DFT results

[PBE] monoclinic LiGaSeS (space group P21/c, monoclinic): crystal density = 3.41 g/cc, cohesive energy Ec = 3.42 eV atom⁻¹
[PBEsol] cubic Sc4Rh7Si6 (space group Im-3m, cubic): computed energy gap = 0.0 eV
[r²SCAN] monoclinic Rb4Cr3O11 (space group Cm, monoclinic): crystal density = 3.53 g/cc, energy above the lowest-energy combination of other phases = 19 meV/atom, cohesive energy Ec = 4.54 eV atom⁻¹
[r2SCAN+D4] monoclinic Ag2HgS2 (space group C2/m, monoclinic): atomic volume = 23 Å³ per atom [measured: Ag2HgS2 (P21/c): volume = 20.34 Å³/atom (diffraction)]
[r²SCAN] monoclinic ScTi4S5 (space group C2, monoclinic): magnetic moment per atom = 0.0 Bohr magnetons per atom
[r2SCAN+rVV10] tetragonal K2TcBr6 (space group P4/mnc, tetragonal): atomic volume = 30 Å³ per atom
[r²SCAN] tetragonal La2Ta17 (space group I4/mmm, tetragonal): magnetic moment per atom = 0.0 Bohr magnetons per atom
[HSE06] hexagonal KSe (space group P-62m, hexagonal): computed energy gap = 1.7 eV
[r²SCAN] monoclinic IrSbP (space group P21/c, monoclinic): crystal density = 10.23 g/cc, energy above the lowest-energy combination of other phases = -11 meV/atom, cohesive energy Ec = 4.98 eV atom⁻¹
[r2SCAN+rVV10] trigonal AgZrSe2 (space group P-3m1, trigonal): computed energy gap = 0.0 eV
[HSE06] orthorhombic CaCdSb2 (space group Pnma, orthorhombic): computed energy gap = 0.0 eV
[r²SCAN] rhombohedral HgCdBeP3N7 (space group R3m, rhombohedral): crystal density = 5.94 g/cc, energy above the lowest-energy combination of other phases = 449 meV/atom, cohesive energy Ec = 3.88 eV atom⁻¹, DOS at the Fermi level = 0.25 per eV per atom